Calculated properties

SevenNet-l3i5 (machine-learned potential) gives hafnium silicate [I4₁/amd] (uniaxial [001] strain of +1%) a strain energy of 1.207 meV per atom and a σ (uniaxial, tension positive) of 3.513 GPa.
r²SCAN+SOC predicts that GaIr₂Mn [P4/mmm] (in the Ir₂ZnGa lattice) has a magnetization M of 1.08 μB per atom.
GGA-PBEsol predicts that Co₄Cu₃Ge₂ [P3̄m1] (remark: without LO-TO splitting) has a highest optical phonon frequency at Γ of 274 1/cm.
EAM (force field) predicts that L12 TiAl3 [Pm-3m] has a ΔE relative to I4/mmm of -14.23 meV per atom.
r2SCAN meta-GGA gives TiAlH6 [R-3] (remark: doubtful: it relaxed to a cell whose proportions differ from the given one's by over 8%) a K_0 of 37 GPa.
r2SCAN meta-GGA predicts that orthorhombic tridymite (silica) [C222₁] (+1% isotropic strain within the (001) plane) has a V/N of 15.2 Å^3/atom. Measurements on unstrained SiO2 (C2221) find a volume of 15.08 Å³/atom (diffraction).
r2SCAN meta-GGA gives InPdPtZr [Imm2] a V/N of 17.9 Å^3/atom.
GGA-PBEsol predicts that Ag₂LuSe₆Sr₂Y [Cm] (remark: without LO-TO splitting) has a highest optical phonon frequency at Γ of 200 1/cm.
HSE06 hybrid DFT predicts that Ag₂S₂SeSiTeZn [Cm] has a calculated electronic band gap of 1.15 eV.
HISS gives BaCd₂Sb [P4mm] a lowest q = 0 optical phonon frequency ν_opt (minus sign if imaginary) of 43.27 1/cm.
HISS gives Al₂Rh₂Y [Fmmm] a V/N of 17.6 Å^3/atom.
r²SCAN+rVV10 predicts that CrF6 [R-3] (at 1 GPa) (remark: doubtful) has a V/N of 11.5 Å^3/atom.
DFT-LDA gives CrGe₂VZr₂ [Immm] (remark: doubtful: it includes the strain energy of another functional's geometry) an energy of mixing ΔE_mix (reference states: ZrVGe and ZrCrGe, both in space group I4/mmm) of 34.68 meV per atom.
GGA-PBEsol gives ordered Si₀.₆₂₅Ge₀.₃₇₅ [P4̄3m] a largest normal-mode wavenumber at the simulation cell's Brillouin-zone center of 465.2 1/cm.
r2SCAN meta-GGA predicts that LaPRh [I4₁md] (uniaxial [110] strain of -1.6%) has a DOS within ~0.2 eV of E_F of 0.508 states/eV per atom, a strain energy of 1.836 meV per atom and a σ (uniaxial, tension positive) of -1.878 GPa.
GGA-PBEsol gives Ir4Ni [R-3m] an elastic stiffness constant C33 of 658.7 GPa, an elastic stiffness constant C44 of 179.1 GPa, a Poisson's ratio (Voigt–Reuss–Hill average) of 0.256, an isotropic aggregate V_P of 5.535 km/s, a speed of sound (shear waves, polycrystal) of 3.169 km/s and a θ_D from the mean sound velocity of 440.9 K.
MS-PBEl gives Ag₂PbTe₄Zn [I4̄2m] a heat of formation of -0.16 eV/atom.
WC predicts that O₂SrTeZr [P4mm] has a calculated electronic band gap of 1.09 eV.
HSE06 hybrid DFT gives chromium diboride [P6₃/mmc] a lowest q = 0 optical phonon frequency ν_opt (minus sign if imaginary) of 164.4 1/cm.
GGA-PBEsol predicts that C₂InMn₂ [Cmmm] (remark: not the ground state) has a V/N of 11.1 Å^3/atom.
DFT-LDA gives Mg5S2Te3 [I-4m2] (+3.6% shear strain between [110] and [001]) a strain energy of 2.065 meV per atom and a tangential stress of 0.656 GPa.
r²SCAN+D3(BJ)-ATM gives AgCd₂GaS₄ [I4̄2m] a hole effective mass (harmonic mean over directions) of 0.549 mₑ.
PET-OMat-S (machine-learned potential) gives Na2InGaH4 [Amm2] (+1.6% uniaxial strain along [001]) a V/N of 17.0 Å^3/atom.
r2SCAN meta-GGA gives LuMg₂Sr [P4/mmm] (remark: doubtful) a mean Fermi velocity ⟨v_F⟩ of 3.483 10⁵ m/s.
evGW@r²SCAN predicts that ordered Rb₂S₀.₅Se₀.₅ [P4/mmm] (in the K₄SSe lattice) has a calculated electronic band gap of 4.39 eV.
BEEF-vdW predicts that ruthenium(III) bromide [C2/m] has a largest local magnetic moment (spin contribution) of 0.771 Bohr magnetons. Measurements on RuBr3 (BiI3-type honeycomb, R-3) find an ordered moment of 0.74 μB (for Ru, 3 K, neutron powder diffraction).
r2SCAN meta-GGA gives LaMn₃Ti₂ [P4/mmm] (remark: doubtful) a K_0 of 55 GPa.
HLE16 predicts that GeSi₂ [I4̄m2] (uniaxial [001] strain of -1.2%) has a calculated minimum direct energy gap of 1.212 eV.
MACE-MPA-0 (machine-learned potential) gives Al₃V₂Zn₃ [C222] a V/N of 14.2 Å^3/atom.
PET-MAD-S 1.6+D3(BJ) (machine-learned potential) gives Ga₂Se₅ [I4/m] a K_0 of 29 GPa.
PET-OMAD-S (machine-learned potential) gives Sn₂SrTe₃ [P3̄m1] a V/N of 33.2 Å^3/atom.
GGA-PBEsol predicts that CdCrF₆In [P312] has a largest local magnetic moment (spin contribution) of 2.707 Bohr magnetons.